Computed values

- 2H-elemental silver, +2% biaxial strain in the (11-20) plane, other dimensions held: PET-OMat-S (machine-learned potential) (remark: without LO-TO splitting) maximum zone-center phonon frequency (no LO-TO splitting) 133 cm⁻¹
- ordered Na1.5Li0.5Se (P-4m2): PBEsol (remark: without LO-TO splitting) maximum zone-center phonon frequency (no LO-TO splitting) 291 cm⁻¹
- CsPSSe2 (Immm), +0.8% uniaxial strain along [100]: PET-OMAD-S (machine-learned potential) (remark: without LO-TO splitting) maximum zone-center phonon frequency (no LO-TO splitting) 505 cm⁻¹
- Co3Nb2O8 (P-1): r2SCAN (remark: without LO-TO splitting) maximum zone-center phonon frequency (no LO-TO splitting) 782 cm⁻¹
- Ba2HfZrO6 (Fm-3m), -2% biaxial strain in the (001) plane: BEEF-vdW (remark: without LO-TO splitting) maximum zone-center phonon frequency (no LO-TO splitting) 822 cm⁻¹
- Ga3NAs2 (P3m1), +2.4% biaxial strain in the (10-10) plane: r2SCAN (remark: without LO-TO splitting) maximum zone-center phonon frequency (no LO-TO splitting) 559 cm⁻¹
- Ag4TiTe4 (I-42m), -3% biaxial strain in the (110) plane: r2SCAN (remark: without LO-TO splitting) maximum zone-center phonon frequency (no LO-TO splitting) 263 cm⁻¹
- V4NiPd (Cmmm), -3% biaxial strain in the (001) plane: r2SCAN (remark: without LO-TO splitting) maximum zone-center phonon frequency (no LO-TO splitting) 329 cm⁻¹
- niobium monoarsenide (I4_1md), -2.4% biaxial strain in the (100) plane: SOGGA11 (remark: without LO-TO splitting) maximum zone-center phonon frequency (no LO-TO splitting) 265 cm⁻¹; vs observed: unstrained NbAs (body-centred tetragonal, non-centrosymmetric (C4v), I41md): highest zone-centre phonon = 275 cm⁻¹ (single crystal, 300 K, Raman spectroscopy)
- YSc3In2N6 (P3m1), +1.5% biaxial strain in the (10-10) plane: HISS (remark: without LO-TO splitting) maximum zone-center phonon frequency (no LO-TO splitting) 675 cm⁻¹
- BiSbO3 (Pna2_1), -1.5% uniaxial strain along [100]: PBEsol (remark: without LO-TO splitting) maximum zone-center phonon frequency (no LO-TO splitting) 636 cm⁻¹
- BeCdSi2As4 (I-4): PBEsol (remark: without LO-TO splitting) maximum zone-center phonon frequency (no LO-TO splitting) 478 cm⁻¹
- 9R-barium ruthenium trioxide (R-3m), +5.4% shear strain between [1-100] and [11-20]: PBEsol (remark: without LO-TO splitting) maximum zone-center phonon frequency (no LO-TO splitting) 715 cm⁻¹; vs observed: unstrained BaRuO3 (9-layer polytype, R-3m): highest zone-centre phonon = 625 cm⁻¹ (single crystal, 300 K, Raman scattering)
- hexagonal gadolinium(III) oxide (P-3m1): HSE06 (remark: without LO-TO splitting) maximum zone-center phonon frequency (no LO-TO splitting) 479 cm⁻¹; vs observed: Gd2O3 (Ia-3): highest zone-centre phonon = 569 cm⁻¹ (powder, Raman)
- CaRhNiPb2 (I-4m2): SevenNet-l3i5 (machine-learned potential) (remark: doubtful: it relaxed to a cell whose proportions differ from the given one's by over 8%; without LO-TO splitting) maximum zone-center phonon frequency (no LO-TO splitting) 179 cm⁻¹
- Mg2Hg2ZnS5 (R3m), -2.25% biaxial strain in the (11-20) plane, other dimensions held: MACE-MPA-0 (machine-learned potential) (remark: without LO-TO splitting) maximum zone-center phonon frequency (no LO-TO splitting) 375 cm⁻¹